First-principles data

Calculations on the (110) surface of V2MoCr (No. 225) (6.3 Å thick film) with DFT-r2SCAN yield a mean distance to the nearest neighbour of 2.536 Å, a distance between the film's outermost nuclei of 4.268 Å and a shortest distance between two atoms of 2.518 Å. Calculations on a (010) film of WPt2 (ca. 8 Å thick, outermost platinum exchanged for gold) with DFT-PBEsol yield a work function of 5.22 eV. With DFT-PBEsol, we obtain for the (001) surface of BaSiSe3 (No. 12) (21.3 Å thick film) a surface energy of 0.15 J/m2. With SevenNet-l3i5 (machine-learned potential), we obtain for the neutral V_{N} defect (site 4 of 6) in Cr3HfTi2N6 (No. 156) (48-atom cell, chemical potentials of the pure elements) a formation energy of 1.28 eV. Calculations on the Li_{Be} defect in Be2Hf (No. 191) (1 in every 24 substituted) with DFT-PBEsol yield a density of states within about 0.4 eV of the Fermi level of 0.599 states/eV per atom. With DFT-HSE06, we obtain for Ag substituting for In (next to 11 Au and 1 In) in Au8In3 (C2/m) (1 in 9) a density of states within about 0.4 eV of the Fermi level of 0.234 states/eV per atom. With PET-MAD-S 1.6 (machine-learned potential), we obtain for the (100) surface of RhPd2Cu5 (No. 139) (5.7 Å thick film) a surface energy of 1.80 J/m2. Calculations on the neutral V_{Mg} defect in ordered Mg0.5Hg0.5Se (No. 122) (32-atom cell, chemical potentials of the pure elements) with DFT-PBEsol yield a formation energy of 4.44 eV. Calculations on fcc Rh with DFT-r2SCAN yield a lattice constant a of 3.805 Å, a density of 12.41 g/cm³, a mean distance to the nearest neighbour of 2.690 Å and a shortest distance between two atoms of 2.690 Å. In experiments on it, a = 3.803 Å (fcc) and the density is 12.45 g/cm³ (fcc). With optB86b-vdW, we obtain for the (100) surface of V2Al3 (P4/m) (9.0 Å film) a work function of 4.06 eV. Calculations on Se substituting for P in La8As3P3N (R-3m) (1 in 6) with MACE-MPA-0 (machine-learned potential) yield a substitution energy of -0.93 eV. With DFT-r2SCAN, we obtain for the (001) surface of PdAuCu3 (No. 15) (6.5 Å thick film) a density of states within about 0.2 eV of the Fermi level of 0.301 states/eV per atom. With DFT-HSE06, we obtain for ZrTl2Ga (No. 69) a density of states within about 0.4 eV of the Fermi level of 0.288 states/eV per atom. Calculations on the neutral V_{S} defect (next to 6 Ba) in Ba3SnS4 (No. 25) (32 atoms per supercell) with DFT-r2SCAN yield a mean outward shift of the defect site's first shell of neighbours of 0.141 Å and a largest shift of a host atom of 0.335 Å. Calculations on ZrFe4Au (F-43m) with OFR2 yield a density of states within about 0.4 eV of the Fermi level of 0.804 states/eV per atom, a spin polarisation near the Fermi level of -44.04 % and a largest spin moment on one atom of 2.354 μB. Calculations on Zr2Ni7 (C2/m) with BEEF-vdW (remark: doubtful: it includes the strain energy of another functional's geometry) yield a formation energy of -0.42 eV/atom. Experiment gives Zr2Ni7 (C2/m) a formation enthalpy of -413.4 kJ/mol (powder, calorimetry). With DFT-PBEsol, we obtain for Cs3La3TeS5 (No. 8) (remark: doubtful) a mean electron effective mass of 0.58 m_e. With DFT (LDA), we obtain for a sheet of RuS (No. 129) (1-layer slab) a computed band gap of 0.00 eV. Calculations on the Pb_{Ge} defect (4-fold site) in Ca2PtGe2 (No. 12) (1 in every 12 substituted) with r²SCAN+SOC yield a density of states within about 0.4 eV of the Fermi level of 0.393 states/eV per atom. With DFT-r2SCAN, we obtain for the Zr_{W} defect in delta-WC (1 in every 18 substituted) a substitution energy of 1.06 eV. With DFT-r2SCAN, we obtain for the neutral Ta_{Ti} defect (next to 8 Al and 4 Ti) in Ti4TaAl5 (No. 10) (30 atoms per supercell) a density of states within about 0.4 eV of the Fermi level of 0.676 states/eV per atom. With DFT-PBEsol, we obtain for the neutral B_{P} defect (site 3 of 4) in AlB3P4 (No. 160) (32-atom cell, chemical potentials of the pure elements) a formation energy of 0.64 eV. With SevenNet-0+D3(BJ) (machine-learned potential), we obtain for a neutral Pt vacancy (site 1 of 3) in TiPt3SSe7 (Cm) (24-atom cell, from the pure elements) a formation energy of 2.18 eV. With DFT-PBEsol, we obtain for Sr4IrRuO8 (No. 65) a density of states within about 0.4 eV of the Fermi level of 0.406 states/eV per atom, a spin polarisation near the Fermi level of -3.23 % and a largest spin moment on one atom of 0.761 μB. Calculations on Ga substituting for Sn in Al2SnO5 (Cmcm) (1 in 6) with r²SCANh yield a computed widest gap near the Fermi level of 4.324 eV, a computed gap between filled and empty levels of 0.245 eV, a net spin moment of the cell of 1 μB and a largest spin moment on one atom of 0.267 μB. With AM05, we obtain for BaSrMgS2Br2 (Cmcm) (remark: doubtful) a hole mass (harmonic mean over directions) of 0.753 m_e. Calculations on the neutral La_{Au} defect in La2AuGe (No. 123) (32 atoms per supercell) with optPBE-vdW yield a density of states within about 0.4 eV of the Fermi level of 0.935 states/eV per atom. With DFT-PBEsol, we obtain for a sheet of HfSnS4 an electron affinity of 5.67 eV. With DFT-HSE06, we obtain for a (110) film of LaPtAs (approximately 7 Å thick, indexed in the unit cell of the ordered structure) a computed band gap of 0.33 eV. Calculations on cubic Laves phase TbAl2 with DFT-HSE06 (remark: doubtful: the cells may be in different spin or electronic states, so their differences needn't come from the stated change) yield a density of states within about 0.4 eV of the Fermi level of 1.196 states/eV per atom, a spin polarisation near the Fermi level of -72.99 % and a largest spin moment on one atom of 6.559 μB. With DFT-PBEsol, we obtain for the Au_{Ga} defect in α-AgGaO2 (1 in every 7 substituted) a net spin moment of the cell of 2 μB and a largest spin moment on one atom of 0.807 μB. Calculations on the (010) surface of ordered Ga0.5Al0.5P0.5Sb0.5 (No. 8) (10.2 Å thick film) with DFT-HSE06 yield a computed smallest direct gap of 1.664 eV.